Calculated properties

Formula & Symmetry & System & Functional & Remark & Result & observed \\
\hline
Mg2Cd2HgSSe4 & Pm & - & HSE06 & doubtful: it includes the strain energy of another functional's geometry & mixing energy relative to Cd4HgSSe4 and Mg4HgSSe4 in the R3m structure -0.548 meV atom⁻¹ & - \\
VHf2NbC4 & Pmmm & - & vdW-DF-cx & - & electronic DOS in a window of about ±0.4 eV centered on the Fermi energy 0.390 states/eV per atom & - \\
TiTaRu2(110) slab & P4/mmm & 4.4 Å thick film & LDA & - & electronic DOS in a window of about ±0.2 eV centered on the Fermi energy 0.762 states/eV per atom & - \\
Ga5AlAsSb5 & Cm & - & GGA-PBE & - & bulk modulus B 47 GPa & - \\
YScInN3 & P3m1 & - & PET-OMAD-S+D3(BJ) (machine-learned potential) & without LO-TO splitting & highest phonon wavenumber at q = 0 (without LO–TO splitting) 616 cm⁻¹ & - \\
antimony(III) selenide & - & iodine at the selenium position (I_{Se}) (site 1 of 3) in a sheet, 5.56% I-doped & LDA & - & thickness t measured between outermost atomic centres 5.847 angstrom; doped-site bond distance d_avg, averaged over the 5 nearest neighbours 3.279 angstrom; change in the in-plane area per atom 6.478 % & - \\
ordered Sc0.6In0.4N(100) slab & C2/m & 9.3 Å thick film & PET-OMat-S (machine-learned potential) & - & γ_surf 2.12 J/m² & - \\
gamma-gallium monoselenide & R3m & - & PET-OMat-S+D3(BJ) (machine-learned potential) & - & volume per atom 24.5 A^3/atom & GaSe (P63/mmc): volume = 24.13 Å³/atom (diffraction) \\
ordered W0.5Mo0.5O3 & P4mm & neutral molybdenum vacancy (V_{Mo}), 32-atom supercell & PBEsol+U & doubtful: a missing or small moment may come from starting with too little spin, or none & net spin magnetic moment per cell 0.001 Bohr magnetons; maximum local spin moment 0.002 Bohr magnetons & - \\
Hf2RuNi(110) slab & P4/mmm & 4.5 Å thick film & GGA-PBEsol & - & electronic DOS in a window of about ±0.2 eV centered on the Fermi energy 0.611 states/eV per atom & - \\
calcium carbodiimide(11-20) slab & R-3m & 5.6 Å thick film & PBE0@PBE & - & calculated energy gap 4.19 eV & - \\
NiCu5 & C2/m & - & PET-OMat-S (machine-learned potential) & - & formation energy per atom 0.00 eV atom⁻¹ & - \\